First-principles data

Ruddlesden-Popper strontium orthotitanate, +1.5% uniaxial strain along [110] | HSE03 | computed band gap 3.1 eV [experimental value: unstrained Sr2TiO4 (Ruddlesden-Popper n=1 layered perovskite, tetragonal, I4/mmm): band gap 3.33 eV (powder, UV-Vis diffuse reflectance)]
orthorhombic Ti3VMo4Pd4 (Pmm2, orthorhombic) | HSE | computed band gap 0.0 eV
β-tin silicon (I41/amd, tetragonal) | GGA-PBEsol | computed band gap 0.0 eV [experimental value: Si (α): band gap 1.1 eV]
orthorhombic yttrium sulfide (Y2S3) (Fddd, orthorhombic), -2% biaxial strain in the (001) plane | HSE | computed band gap 2.6 eV [experimental value: unstrained Y2S3 (monoclinic, P21/m): band gap 2.58 eV]